monoclinic HgZnPt2Hf2 in C2/m ((001) plane strained biaxially by +0.8%) was studied in r2SCAN meta-GGA, where its DOS within ~0.2 eV of EF equals 0.347 states/eV per atom, its strain energy equals 1.642 meV/atom and its mean biaxial stress (tension positive) equals 1.888 GPa.

rhombohedral Zn2Pb2SSe3 in R3m was studied in r²SCAN+rVV10, where its E_f equals -0.60 eV per atom.

hexagonal lutetium (Lu) in P63/mmc ((11-20) plane strained biaxially by +2%) was studied in rev-vdW-DF2, where its volume per atom equals 28.5 Å^3/atom. In the lab, unstrained Lu (P63/mmc) shows a volume of 29.50 Å³/atom (diffraction).

Within HISS, orthorhombic Ba2GeSe4 in Ama2 ((001) plane strained biaxially by -1.6%) is found to have a calculated Eg of 3.03 eV.

Within PET-MAD-S 1.6 (machine-learned potential), orthorhombic In4LaCa in Imm2 is found to have a GH of 33.23 GPa, a Hill-averaged Young's modulus of 82.35 GPa, a Poisson's ratio from the Hill-averaged bulk and shear moduli of 0.239, a polycrystalline P-wave velocity of 3.868 km s⁻¹, a transverse wave speed cT in a polycrystalline solid of 2.264 km s⁻¹ and a θD^el of 248.4 K.

hexagonal potassium phosphide (K3P) in P63/mmc was studied in DFT-LDA, where its volume per atom equals 31.5 Å^3/atom.

tetragonal Al5AuZr in P4/mmm was studied in DFT (PBEsol), where its volume per atom equals 17.6 Å^3/atom.

Within DFT (PBEsol), Cd3HgS2Te2 in P3m1 (+1% uniaxial strain along [0001]) (remark: without LO-TO splitting) is found to have a highest optical phonon frequency at Γ of 271 cm-1.